DFT results

DFT-r2SCAN gives RuTlF$_{6}$ in R$\bar{3}$ a maximum magnetic moment on an individual atom of 1.62 μ_B, a saturation magnetisation μ_0M_s of 0.00 T and a FM stabilisation energy against the most favourable competing order of -3 meV per magnetic atom.

r²SCAN+U predicts that Co$_{2}$O$_{5}$P in C2/c has a maximum magnetic moment on an individual atom of 2.93 μ_B and a saturation magnetisation μ_0M_s of 0.00 T.

DFT-HSE06 gives Fe$_{2}$CsO$_{4}$ in P1 a maximum magnetic moment on an individual atom of 3.61 μ_B, a saturation magnetisation μ_0M_s of 0.00 T and a FM stabilisation energy against the most favourable competing order of -210 meV per magnetic atom.

r²SCAN+U predicts that vanadium dibromide in Fd$\bar{3}$m has a maximum magnetic moment on an individual atom of 2.59 μ_B, a saturation magnetisation μ_0M_s of 0.00 T and a FM stabilisation energy against the most favourable competing order of -9 meV per magnetic atom.

DFT-PBE gives GdNi2Ge2 in I4/mmm a maximum magnetic moment on an individual atom of 7.00 μ_B, a saturation magnetisation μ_0M_s of 0.00 T, an abs((N_↑ − N_↓)/(N_↑ + N_↓)) at E$_{F}$ of 0.0 % and a FM stabilisation energy against the most favourable competing order of -2 meV per magnetic atom.

DFT-PBE gives MnBO$_{3}$ in C2/c a maximum magnetic moment on an individual atom of 3.15 μ_B and a FM stabilisation energy against the most favourable competing order of -25 meV per magnetic atom.

DFT-r2SCAN gives manganese monoarsenide in P6/mmm a maximum magnetic moment on an individual atom of 3.57 μ_B, a saturation magnetisation μ_0M_s of 0.33 T, an abs((N_↑ − N_↓)/(N_↑ + N_↓)) at E$_{F}$ of 5 % and a FM stabilisation energy against the most favourable competing order of -14 meV per magnetic atom. When MnAs (NiAs type, P63/mmc) is measured, the ordered moment is 3.5 μB (powder, for Mn, 130 K, magnetic form factor extrapolated to zero scattering vector, neutron diffraction). When MnAs (P63/mmc) is measured, the saturation magnetisation is 0.842 T (298 K).

DFT-r2SCAN predicts that PdCuO$_{2}$ in Pmmm has a maximum magnetic moment on an individual atom of 0.51 μ_B, a saturation magnetisation μ_0M_s of 0.00 T, an abs((N_↑ − N_↓)/(N_↑ + N_↓)) at E$_{F}$ of 0.0 % and a FM stabilisation energy against the most favourable competing order of -32 meV per magnetic atom.

DFT-r2SCAN gives Eu5Nb4SbO20 in I41/a (remark: the magnetic order is undecided) a maximum magnetic moment on an individual atom of 5.96 μ_B and a saturation magnetisation μ_0M_s of 0.00 T.

r²SCAN+U predicts that fenaksite (FeNaKSi$_{4}$O$_{10}$) (remark: the magnetic order is undecided) has a maximum magnetic moment on an individual atom of 3.40 μ_B, a saturation magnetisation μ_0M_s of 0.20 T and a FM stabilisation energy against the most favourable competing order of 0.0 meV per magnetic atom.

r²SCAN+U+rVV10 predicts that GaVO$_{6}$H$_{6}$ in P1 (remark: the magnetic order is undecided) has a maximum magnetic moment on an individual atom of 1.55 μ_B, a saturation magnetisation μ_0M_s of 0.23 T and a FM stabilisation energy against the most favourable competing order of 0.0 meV per magnetic atom.

DFT-r2SCAN gives ULu$_{2}$O$_{5}$ in Cm a maximum magnetic moment on an individual atom of 1.60 μ_B, a saturation magnetisation μ_0M_s of 0.21 T and a FM stabilisation energy against the most favourable competing order of 6 meV per magnetic atom.

r²SCAN+rVV10 gives Mg3MnS4 in P-43m a maximum magnetic moment on an individual atom of 4.22 μ_B, a saturation magnetisation μ_0M_s of 0.00 T and a FM stabilisation energy against the most favourable competing order of -4 meV per magnetic atom.

DFT-r2SCAN gives Fe$_{2}$TiSc in Fm$\bar{3}$m a maximum magnetic moment on an individual atom of 2.44 μ_B, a saturation magnetisation μ_0M_s of 0.40 T and an abs((N_↑ − N_↓)/(N_↑ + N_↓)) at E$_{F}$ of 60 %.

r²SCAN+U predicts that Mg4Co2GeO8 in P3m1 (remark: the magnetic order is undecided) has a maximum magnetic moment on an individual atom of 2.59 μ_B, a saturation magnetisation μ_0M_s of 0.00 T and a FM stabilisation energy against the most favourable competing order of -31 meV per magnetic atom.

r²SCAN+U gives MoMn$_{2}$NiO$_{6}$ in R3 (remark: the magnetic order is undecided) a maximum magnetic moment on an individual atom of 4.09 μ_B, a saturation magnetisation μ_0M_s of 0.85 T and a FM stabilisation energy against the most favourable competing order of -23.2 meV per magnetic atom.

DFT-r2SCAN gives Fe$_{2}$KS$_{3}$ in Cmcm a maximum magnetic moment on an individual atom of 3.54 μ_B and a saturation magnetisation μ_0M_s of 0.70 T.

r²SCAN+U predicts that MnNiRb$_{2}$Cl$_{6}$ in P4/mmm has a maximum magnetic moment on an individual atom of 4.42 μ_B, a saturation magnetisation μ_0M_s of 0.00 T and a FM stabilisation energy against the most favourable competing order of -83 meV per magnetic atom.

r²SCAN+U gives Ni$_{2}$Cs$_{7}$F$_{11}$ in Cmmm a maximum magnetic moment on an individual atom of 1.74 μ_B, a saturation magnetisation μ_0M_s of 0.00 T and a FM stabilisation energy against the most favourable competing order of -33 meV per magnetic atom.

r²SCAN+U+rVV10 predicts that VNbRb$_{2}$Cl$_{6}$ in P$\bar{3}$m1 has a maximum magnetic moment on an individual atom of 2.34 μ_B, a saturation magnetisation μ_0M_s of 0.00 T and a FM stabilisation energy against the most favourable competing order of -262 meV per magnetic atom.

DFT-r2SCAN gives CuMnRhO4 in Imma a maximum magnetic moment on an individual atom of 2.76 μ_B, a saturation magnetisation μ_0M_s of 0.48 T and a FM stabilisation energy against the most favourable competing order of 6 meV per magnetic atom. Experiment gives CuMnRhO4 (spinel, Fd-3m) a saturation moment per atom of 0.336 μB.

r²SCAN+rVV10 gives cupric selenite in P4/nmm a maximum magnetic moment on an individual atom of 0.41 μ_B, a saturation magnetisation μ_0M_s of 0.00 T, an abs((N_↑ − N_↓)/(N_↑ + N_↓)) at E$_{F}$ of 0.0 % and a FM stabilisation energy against the most favourable competing order of -33.9 meV per magnetic atom. In the lab, CuSeO3 (P21/c) shows an ordered moment of 0.73 μB (for Cu, the larger of two copper sites' moments, at 1.5 K, by neutron diffraction, on a powder and a single crystal). In the lab, CuSeO3 (Pnma) shows a saturation moment per atom of 0.14 μB (powder, magnetometry).

DFT-PBE predicts that La$_{3}$BaO$_{4}$Cl$_{4}$ in P4mm has a maximum magnetic moment on an individual atom of 0.21 μ_B, a saturation magnetisation μ_0M_s of 0.05 T, an abs((N_↑ − N_↓)/(N_↑ + N_↓)) at E$_{F}$ of 98 % and a FM stabilisation energy against the most favourable competing order of 2 meV per magnetic atom.

DFT-r2SCAN predicts that K7CuF9 in C2/m has a maximum magnetic moment on an individual atom of 0.70 μ_B, a saturation magnetisation μ_0M_s of 0.00 T and a FM stabilisation energy against the most favourable competing order of -78 meV per magnetic atom.

DFT-r2SCAN gives Cu$_{2}$OF$_{2}$ in Fddd a maximum magnetic moment on an individual atom of 0.67 μ_B, a saturation magnetisation μ_0M_s of 0.00 T and a FM stabilisation energy against the most favourable competing order of -18 meV per magnetic atom.

DFT-r2SCAN gives Hg$_{3}$Gd in Pm$\bar{3}$m a maximum magnetic moment on an individual atom of 7.40 μ_B, a saturation magnetisation μ_0M_s of 0.00 T, an abs((N_↑ − N_↓)/(N_↑ + N_↓)) at E$_{F}$ of 0.0 % and a FM stabilisation energy against the most favourable competing order of -28.3 meV per magnetic atom.

DFT-r2SCAN gives FeMnLaS$_{4}$ in P4/nbm a maximum magnetic moment on an individual atom of 3.91 μ_B, a saturation magnetisation μ_0M_s of 0.00 T and a FM stabilisation energy against the most favourable competing order of -331 meV per magnetic atom.

DFT-PBE predicts that BaSrO$_{6}$ in Pm$\bar{3}$ has a maximum magnetic moment on an individual atom of 0.22 μ_B, a saturation magnetisation μ_0M_s of 0.19 T, an abs((N_↑ − N_↓)/(N_↑ + N_↓)) at E$_{F}$ of 100 % and a FM stabilisation energy against the most favourable competing order of 8 meV per magnetic atom.

DFT-r2SCAN gives Fe2ZnK4GeS8 in P2 a maximum magnetic moment on an individual atom of 3.33 μ_B, a saturation magnetisation μ_0M_s of 0.00 T and a FM stabilisation energy against the most favourable competing order of -537 meV per magnetic atom.

DFT-r2SCAN predicts that copper manganese arsenide in P4/nmm has a maximum magnetic moment on an individual atom of 3.90 μ_B, a saturation magnetisation μ_0M_s of 0.00 T and a FM stabilisation energy against the most favourable competing order of -350 meV per magnetic atom. Measurements on MnCuAs (tetragonal Cu2Sb type, P4/nmm) find an ordered moment of 3.6 μB (film, for Mn, 300 K, neutron diffraction).

r²SCAN+U predicts that Ca3Cu2Mn3O12 in P1 (remark: the magnetic order is undecided) has a maximum magnetic moment on an individual atom of 2.64 μ_B, a saturation magnetisation μ_0M_s of 0.25 T and a FM stabilisation energy against the most favourable competing order of -31 meV per magnetic atom.

r²SCAN+rVV10 predicts that BaTb2NiO5 in Immm (remark: 4f moments left out) has a maximum magnetic moment on an individual atom of 1.53 μ_B, a saturation magnetisation μ_0M_s of 0.00 T and a FM stabilisation energy against the most favourable competing order of -90 meV per magnetic atom.